Measurements on TaO2 (P42/mnm) find a band gap of 0.3 eV (film, spectroscopic ellipsometry). With DFT-HSE06, we obtain for the (010) face of TaO2 (tantalum(IV) oxide) [#14] (slab thickness = 4.8 Å) a calculated lowest direct bandgap of 1.163 eV.